Simulation summary

| Crystal | Space group | Case | experiment | Theory | Volume per atom [Å3/atom] |
|---|---|---|---|---|---|
| ordered Cd0.25Zn0.75O | #115 | (001) in-plane biaxial strain of -0.75% | - | DFT-r2SCAN | 13 |
| rubidium telluride RbTe | #55 | - | - | DFT-PBEsol | 38 |
| BaBiCuS2Se | #63 | - | - | DFT-r2SCAN | 25 |
| GeS2 | #14 | - | GeS2 (I-42d): volume 22.88 Å³/atom (diffraction) | r²SCAN+D3(BJ) | 24 |
| LuAlB2O6 | #148 | (0001) in-plane biaxial strain of +2.4% | - | DFT-PBEsol | 10 |
| CaPdPO6 | #149 | (0001) in-plane biaxial strain of -2.4% | - | DFT-r2SCAN | 11 |
| B4SbAs3 | #215 | - | - | B1WC | 14 |
| Pd3Ag2 intermetallic | #123 | (001) in-plane biaxial strain of +2% | - | DFT-PBEsol | 15 |